First-principles data

InAl2 (I4/mmm); DFT-PBE (remark: doubtful); Fermi-surface average of vF 11.46 10⁵ m/s
ZrN (P63/mmc), +1.5% uniaxial strain along [11-20], other dimensions held; DFT (LDA) (remark: doubtful); Fermi-surface average of vF 4.701 10⁵ m/s
CoNiCuIn (F-43m); DFT-PBE; Fermi-surface average of vF 2.397 10⁵ m/s
NiSe (P4_2/mmc), -3% uniaxial deformation along [001]; r2SCAN+SOC; Fermi-surface average of vF 3.032 10⁵ m/s
Se (C2/m), at a pressure of 4 GPa; DFT-PBEsol; Fermi-surface average of vF 6.060 10⁵ m/s; ΔH relative to P3221 55.26 meV per atom
V2CSi (R-3m), +2.25% isotropic strain within the (0001) plane; DFT-PBEsol; Fermi-surface average of vF 2.960 10⁵ m/s; energy difference ΔE with respect to the unstrained lattice 9.976 meV per atom; direction-averaged in-plane stress σip (positive for tension) 6.093 GPa
ordered Hf0.5Zr0.5 (P-6m2), at a pressure of 4.5 GPa; DFT-r2SCAN (remark: doubtful); Fermi-surface average of vF 3.697 10⁵ m/s
GeSe2 (P-3m1); PBE+D3(BJ) (remark: doubtful); Fermi-surface average of vF 3.307 10⁵ m/s
TiCoCu2 (P4mm); DFT-r2SCAN; Fermi-surface average of vF 2.737 10⁵ m/s
AgIn (P3m1); DFT-PBE; Fermi-surface average of vF 9.295 10⁵ m/s
FeCoMnNi (P4mm); DFT (LDA) (remark: doubtful); Fermi-surface average of vF 2.126 10⁵ m/s
BePbSTe (R3m), +1.2% uniaxial deformation along [11-20]; vdW-DF-cx; Fermi-surface average of vF 11.17 10⁵ m/s
ZnTiRh2 (Fm-3m); WC; Fermi-surface average of vF 4.523 10⁵ m/s
YSn3 (Fm-3m), at a pressure of 3 GPa; DFT-PBEsol (remark: doubtful); Fermi-surface average of vF 6.125 10⁵ m/s
ordered Zr0.5Hf0.5N (P-6m2); DFT-PBE (remark: doubtful); Fermi-surface average of vF 4.742 10⁵ m/s
ZrAl2Pb (Pmm2); DFT-PBE (remark: doubtful); Fermi-surface average of vF 4.711 10⁵ m/s
HfN (P6_3/mmc), -3% isotropic strain within the (0001) plane; DFT (LDA) (remark: doubtful); Fermi-surface average of vF 5.224 10⁵ m/s
PbSiCO (P3m1); PBE+U (remark: doubtful); Fermi-surface average of vF 2.033 10⁵ m/s
TaVC2 (P-6m2), -1% uniaxial deformation along [0001]; DFT (LDA) (remark: doubtful); Fermi-surface average of vF 4.370 10⁵ m/s
CoNiSnSi (P4mm); DFT-PBE; Fermi-surface average of vF 3.553 10⁵ m/s
NiAgPt2 (P4/mmm), same cell size and shape as NiAgCu2; DFT (LDA) (remark: doubtful); Fermi-surface average of vF 3.384 10⁵ m/s
rock-salt EuS (Fm-3m), +1.6% strain along [111], no Poisson relaxation; DFT-PBEsol; Fermi-surface average of vF 1.463 10⁵ m/s; maximum site-projected spin moment 6.756 μ_B
HgSb3 (Pm-3m); DFT-PBE (remark: doubtful); Fermi-surface average of vF 6.225 10⁵ m/s
CuZr (Cmcm); DFT-PBE (remark: doubtful); Fermi-surface average of vF 2.444 10⁵ m/s
As (Pm-3m); DFT-r2SCAN; Fermi-surface average of vF 17.28 10⁵ m/s; G_VRH 46.59 GPa; Young's modulus (Voigt–Reuss–Hill average) 119.4 GPa; C11 210.4 GPa; C12 31.54 GPa; C44 29.15 GPa [measured: As (R-3m): Young's modulus 75.8 GPa]
CrP (P63/mmc), on the lattice of CrAs; DFT-PBEsol (remark: doubtful); Fermi-surface average of vF 3.627 10⁵ m/s
W2Cr (P-3m1); DFT-PBEsol (remark: doubtful); Fermi-surface average of vF 4.955 10⁵ m/s
CdMnTe2 (P-3m1), -1% uniaxial deformation along [0001]; DFT (LDA); Fermi-surface average of vF 3.644 10⁵ m/s; spin polarization around the Fermi energy -9.54 %; maximum site-projected spin moment 3.802 μ_B; energy difference ΔE with respect to the unstrained lattice 0.319 meV per atom; axial stress under uniaxial loading (tensile positive) -0.272 GPa
MnTe (P6_3/mmc), at a pressure of 3 GPa; DFT-PBEsol; Fermi-surface average of vF 2.970 10⁵ m/s; maximum site-projected spin moment 3.448 μ_B [measured: MnTe (P63/mmc) at ambient pressure: ordered moment 4.62 μB (single crystal, for Mn, 2 K, single-crystal neutron diffraction)]
NiCu (Pm-3m); DFT (LDA); Fermi-surface average of vF 2.116 10⁵ m/s; maximum site-projected spin moment 0.000 μ_B
Hg2AsCl (P3m1); DFT-PBEsol (remark: doubtful); Fermi-surface average of vF 3.544 10⁵ m/s
Mo3Pt (Pm-3m); DFT-PBEsol (remark: doubtful); Fermi-surface average of vF 6.051 10⁵ m/s